Q: What does HSE06 hybrid DFT give for a slab model of the (100) surface of Ga<sub>2</sub>Ta<sub>4</sub>C (about 7 Å thick (on the ordered crystal's own axes))?
A: The computed energy band gap is 0.00 eV.

Task: estimate the r2SCAN+D3(BJ)-ATM result for a neutral H interstitial in SnSSe [R3m] (24-atom cell).
Answer: computed largest gap near E<sub>F</sub> 0.719 eV and computed E<sub>LUMO</sub> − E<sub>HOMO</sub> 0.000 eV
Measurements on SnSSe (alloy, P-3m1) find a band gap of 1.59 eV (nanostructure, diffuse reflectance).

Q: What does HSE06 hybrid DFT give for V<sub>In</sub><sup>0</sup> (site 3 of 3) in In<sub>5</sub>KS<sub>8</sub> [C2/m, No. 12] (28-atom cell)?
A: The total magnetic moment per cell is 1 μ_B.

Q: What does HSE06+D3 give for an atomically thin sheet of CdI2-type SiS<sub>2</sub> [P-3m1, No. 164] (2 layers)?
A: The E<sub>vac</sub> − E<sub>VBM</sub> is 7.02 eV.

Q: What does GGA-PBEsol give for O<sub>i</sub><sup>0</sup> in PbPoMnO<sub>6</sub> [P312, No. 149] (27-atom cell) (remark: doubtful: it relaxed to a cell whose proportions differ from the given one's by over 8%)?
A: The total magnetic moment per cell is 3.147 μ_B and the maximum local spin moment is 1.349 μ_B.

Q: What does r2SCAN+D3(BJ) give for K2IrO4 [C2/m]?
A: The average DOS within approximately ±0.2 eV of the Fermi level is 0.414 states/eV per atom, the spin polarisation near the Fermi level is 98.92 % and the maximum local spin moment is 0.410 μ_B.

Task: estimate the GGA-PBEsol result for Nb<sub>2</sub>Mg<sub>2</sub>O<sub>7</sub> (010) [C2/m, No. 12] (13.1 Å film).
Answer: E<sub>vac</sub> − E<sub>VBM</sub> 7.06 eV

Q: What does rMS-RPBEl give for Pb substituting for Al (site 2 of 2) in La5InAl4 [P4/mmm] (1 in 16) (remark: doubtful: it includes the strain energy of another functional's geometry)?
A: The ΔE<sub>sub</sub> is -0.43 eV.

Task: estimate the HSEsol result for an atomically thin sheet of AsSeCl.
Answer: computed largest gap near E<sub>F</sub> 1.879 eV and computed E<sub>LUMO</sub> − E<sub>HOMO</sub> 1.879 eV

Q: What does PET-MAD-S 1.6 (machine-learned potential) give for Zn<sub>2</sub>AuPt<sub>3</sub> [P4/mmm, No. 123]?
A: The Voigt–Reuss–Hill shear modulus is 53.42 GPa, the VRH-averaged elastic modulus E is 145.2 GPa, the elastic modulus C<sub>11</sub> is 259.7 GPa, the elastic modulus C<sub>12</sub> is 110.5 GPa, the elastic modulus C<sub>13</sub> is 154.8 GPa and the elastic modulus C<sub>33</sub> is 190.6 GPa.

Q: What does DFT-LDA give for Ge<sub>P</sub> (site 1 of 2) in ordered MgSnP<sub>1.5</sub>As<sub>0.5</sub> [C2, No. 5] (1 in 12) (remark: doubtful)?
A: The total magnetic moment per cell is 0.111 μ_B and the maximum local spin moment is 0.066 μ_B.

Q: What does GGA-PBEsol give for ordered Li<sub>2</sub>RhAl<sub>0.75</sub>Ga<sub>0.25</sub> [P-43m, No. 215] (remark: doubtful: two programs disagree under PBEsol)?
A: The RI at 193 nm is 1.006.

Task: estimate the GGA-PBEsol result for Al<sub>2</sub>GaRhSc<sub>3</sub>Ge<sub>2</sub> [Amm2, No. 38].
Answer: Debye temperature (elastic) 483.8 K

Task: estimate the DFT-LDA result for Sn<sub>Nb</sub> in A15 Nb<sub>3</sub>Ge [Pm-3n, No. 223] (1 in 24) (remark: doubtful: it includes the strain energy of another functional's geometry).
Answer: ΔE<sub>sub</sub> 0.20 eV

Task: estimate the GGA-PBEsol result for V<sub>In</sub><sup>0</sup> in InCa<sub>4</sub>Sb [P4/mmm, No. 123] (24-atom cell).
Answer: average DOS within approximately ±0.4 eV of the Fermi level 0.577 states/eV per atom

Task: estimate the PET-OMat-S (machine-learned potential) result for Ti3Ru3Ni2Al2 [Amm2] (remark: without LO-TO splitting).
Answer: top zone-centre optical mode 360 cm⁻¹

Q: What does r2SCAN meta-GGA give for V<sub>Y</sub><sup>0</sup> (next to 7 Ga and 1 Zn) in Ga<sub>2</sub>ZnY<sub>3</sub> [P-3m1, No. 164] (36-atom cell, from the pure elements)?
A: The formation enthalpy is 1.63 eV.

Task: estimate the PET-OMat-S (machine-learned potential) result for Zn<sub>13</sub>Ni (110) [C2/m, No. 12] (12.0 Å film).
Answer: surface energy per unit area 0.78 J m-2

Task: estimate the r2SCAN+D3(BJ) result for TiOCl [Pmmn, No. 59].
Answer: volume per atom 16.0 Å³ per atom
As measured, it has a volume of 17.06 Å³/atom (diffraction).

Task: estimate the HISS result for Ag substituting for Ir in Ti6IrPd [Pm-3] (1 in 4).
Answer: average DOS within approximately ±0.4 eV of the Fermi level 0.719 states/eV per atom

Task: estimate the GGA-PBEsol result for Ag<sub>Cu</sub> in chalcopyrite AlCuSe<sub>2</sub> (25% Ag).
Answer: computed largest gap near E<sub>F</sub> 0.893 eV and computed E<sub>LUMO</sub> − E<sub>HOMO</sub> 0.893 eV
In experiments on undoped AlCuSe2 (I-42d), the band gap is 2.67 eV (direct).

Q: What does r2SCAN meta-GGA give for a slab model of the (110) surface of ScLa<sub>2</sub> (about 10 Å thick)?
A: The work function is 2.88 eV.

Task: estimate the r2SCAN meta-GGA result for a (001) film of Ta2Pt4Ni3 (about 8 Å thick (on the ordered crystal's own axes), with Ru for the outermost Ni).
Answer: average DOS within approximately ±0.2 eV of the Fermi level 1.108 states/eV per atom

Q: What does r2SCAN meta-GGA give for AlHg<sub>2</sub>AgTe<sub>4</sub> [I-42m, No. 121]?
A: The elastic modulus C<sub>33</sub> is 54.00 GPa, the elastic modulus C<sub>44</sub> is 21.97 GPa, the polycrystalline Poisson's ratio ν (Hill average) is 0.340, the polycrystalline longitudinal elastic wave velocity v<sub>l</sub> is 3.121 km s⁻¹, the speed of sound (shear waves, polycrystal) is 1.538 km s⁻¹ and the Debye temperature (elastic) is 160.2 K.